Experiment gives WPO5 (Pna21) a volume of 13.67 Å³/atom (diffraction). At the PET-OMAD-S (machine-learned potential) level, WPO5 (Pnma) shows a volume per atom of 14 Å³ per atom. According to HSE06+D3(BJ), the yttrium aluminum nitride YAlN2 (P3m1, No. 156) has a theoretical smallest direct gap of 3.667 eV.